Calculated properties

| formula | space group | case | method | V/N [Å³/atom] | experiment |
|---|---|---|---|---|---|
| Zr3Co4Ge4 | Immm | - | DFT (r2SCAN) | 15 | - |
| Ga3MgCa | I-4m2, tetragonal | spin-restricted | r2SCAN+rVV10 | 20 | - |
| Cr3B4 | Immm, orthorhombic | - | DFT-PBEsol | 8 | volume 8.20 Å³/atom (diffraction) |
| CuSr3Ge2 | Pnma, orthorhombic | - | r2SCAN+rVV10 | 29 | - |
| BaHg3Bi2 | P6/mmm | - | r2SCAN+rVV10 | 31 | - |
| InBi3Te6 | R3m, rhombohedral | - | r2SCAN+rVV10 | 36 | - |
| WGe63 | P-43m, cubic | - | DFT (r2SCAN) | 23 | - |
| Be3Co4V | Im-3m, cubic | - | DFT (r2SCAN) | 9 | - |
| LiKS | P4/nmm, tetragonal | - | r2SCAN+rVV10 | 21 | - |
| ordered Mg0.8Cd0.2Te | I-4, tetragonal | - | DFT (r2SCAN) | 34 | - |
| Ta15MnZn8N32 | P1, triclinic | - | DFT (r2SCAN) | 12 | - |
| ZnLa2O4 | Pnma, orthorhombic | - | DFT (r2SCAN) | 17 | - |